First-principles data

formula  space group  system  functional  remark  result  experiment
monoclinic CaO2(0 1 0) surface  C2/c  8.9-Å-thick slab  HISS  doubtful: it includes the strain energy of another functional's geometry  specific surface energy 1.5 J m-2  -
monoclinic Ta4W3Mo4(1 1 0) surface  C2/m  13.3-Å-thick slab  HSE06 hybrid DFT  -  calculated band-gap energy 0.0 eV  -
tetragonal ZrMoN(1 0 0) surface  P4/nmm  6.4-Å-thick slab  SCAN+rVV10  -  E_vac − EF 3.4 eV  -
tetragonal BaPtZn3  I4mm  indium-on-zinc substitution (In(Zn)) (5-fold site), sublattice concentration 1/15  GGA-PBEsol  -  ΔE_sub -0.1 eV  -
LuSb2O4Cl  P4/mmm  neutral Sb-on-Lu antisite, 32-atom cell, from the pure elements  GGA-PBEsol  -  E_f 7.0 eV  -
orthorhombic ZrNbBi  Fmmm  -  r2SCAN meta-GGA  -  volume per atom 22 Å^3/atom  -
monoclinic ScInGa2N4(0 1 0) surface  C2/m  7.8-Å-thick slab  TASK  -  electron affinity (EA) 4.1 eV  -
Cu2AlTeSe2  Cmc21  -  r2SCAN meta-GGA  -  calculated band-gap energy 0.0 eV  -
orthorhombic Ti4Mn2Rh4Au2Al3Ga  Fmm2  -  PET-OMat-S (machine-learned potential)  -  transverse wave speed cT in a polycrystalline solid 2.730 km s⁻¹; Debye temperature ΘD from the average sound velocity 374.2 K  -
monoclinic SrW2O6(0 1 0) surface  C2/m  17.6-Å-thick slab  GGA-PBEsol  -  electron affinity (EA) 4.6 eV  -
trigonal In2AlPAs2  P-3m1  neutral arsenic monovacancy (V(As)), supercell size: 24 atoms  GGA-PBEsol  -  mean density of states in a window of roughly ±0.4 eV centred on EF 0.344 states/eV per atom  -
Hg2TeBr3  P21/c  -  r2SCAN+D3(BJ)  -  calculated widest band gap in the vicinity of the Fermi level 2.179 eV; calculated E_gap (HOMO-LUMO) 2.179 eV  band gap = 2.03 eV (optical absorption edge)
tetragonal Sc4BBi2(0 0 1) surface  I4/mmm  15.0-Å-thick slab  GGA-PBEsol  -  specific surface energy 0.6 J m-2  -
hexagonal InGaSe2  P-6m2  neutral indium antisite on the selenium site (In(Se)) (site 1 of 4), supercell size: 48 atoms  r2SCAN+D3(BJ)  -  average outward relaxation of the first-neighbor shell around the defect -0.150 Å; maximum displacement of a host atom from its unrelaxed position 0.369 Å  -
cubic CaYAgAl(1 1 0) surface  F-43m  10.2-Å-thick slab  r2SCAN meta-GGA  -  calculated band-gap energy 0.0 eV  -
monoclinic NiAgRuCu2Al5  Cm  -  HSE06 hybrid DFT  doubtful: the cell and its end members may not have kept one structure  mixing energy relative to NiAg2Cu2Al5 and NiRu2Cu2Al5 in the Cm structure -18.25 meV atom⁻¹  -
monoclinic Cu2SiS3(0 1 0) surface  -  16.6-Å-thick slab  HSE06 hybrid DFT  doubtful: it includes the strain energy of another functional's geometry  specific surface energy 0.4 J m-2  -
CoNi2Se4  C2/m  -  GGA-PBEsol  -  ΔEf -0.3 eV atom⁻¹  -
PtPd3Ni4  I4/mmm  (100) surface, 9.4 Å film  WC  doubtful: it includes the strain energy of another functional's geometry  specific surface energy 2.2 J m-2  -
MnN  I4/mmm  -  GGA-PBEsol  -  lattice parameter along the a axis 2.903 Å; lattice constant c 4.040 Å  a = 2.994, c = 4.175 Å (synchrotron powder X-ray diffraction)
tetragonal Mg2AgGaS4  I-42m  -  TASK  -  reciprocal of the direction-averaged inverse hole effective mass 2.132 m0  -
SrCuIn3  I4mm  (100) surface, 9.0 Å film  MACE-MPA-0 (machine-learned potential)  -  specific surface energy 0.6 J m-2  -
Zr2TiTe6  -  neutral zirconium antisite on the tellurium site (Zr(Te)) (next to 2 Ti and 1 Zr) in a sheet, 27-atom host supercell, chemical potentials taken from the elemental phases  PET-OMat-S (machine-learned potential)  -  E_f 2.2 eV  -
tetragonal PuOCl(1 0 0) surface  P4/nmm  7.9-Å-thick slab  HSE06 hybrid DFT  doubtful  calculated band-gap energy 2.7 eV  -
trigonal InAl5N5As  P3m1  sulfur-on-nitrogen substitution (S(N)) (site 1 of 5), sublattice concentration 1/15  r2SCAN+SOC  -  mean density of states in a window of roughly ±0.4 eV centred on EF 0.116 states/eV per atom  -
monoclinic VTaO4(0 1 0) surface  P21/c  7.0-Å-thick slab  GAM  -  electron affinity (EA) 5.3 eV  -
La3GeS2  P-3m1  -  GGA-PBEsol  -  volume per atom 26 Å^3/atom  -
rhombohedral SrMgPdZn  R3m  neutral magnesium monovacancy (V(Mg)), supercell size: 32 atoms  r2SCAN meta-GGA  -  average outward relaxation of the first-neighbor shell around the defect -0.426 Å; maximum displacement of a host atom from its unrelaxed position 1.023 Å  -
tetragonal Cr2InSe4  I41/amd  cadmium-on-indium substitution (Cd(In)), sublattice concentration 1/4  PBEsol+DMFT  -  long-time d-shell moment in the paramagnet (maximum over sites) 3.447 Bohr magnetons; largest unscreened (instantaneous) d-shell local moment 3.639 Bohr magnetons  -
monoclinic RhPt2Ge4(0 1 0) surface  C2/m  5.0-Å-thick slab  r2SCAN meta-GGA  -  specific surface energy 1.3 J m-2  -
In5GaP3Sb3  P3m1  Sn substituting for Sb (site 1 of 3), 1 in 9  r2SCAN meta-GGA  doubtful: the moment doesn't fit the electron count, so bands are partly filled on this k-mesh  total spin magnetic moment of the cell 0.531 Bohr magnetons; maximum spin magnetic moment on a single atom 0.072 Bohr magnetons  -
monoclinic TaW2MoS8  Cm  neutral molybdenum antisite on the tungsten site (Mo(W)) (site 2 of 2), 24-atom host supercell, chemical potentials taken from the elemental phases  MACE-MPA-0 (machine-learned potential)  doubtful: it includes the strain energy of another functional's geometry  E_f -0.2 eV  -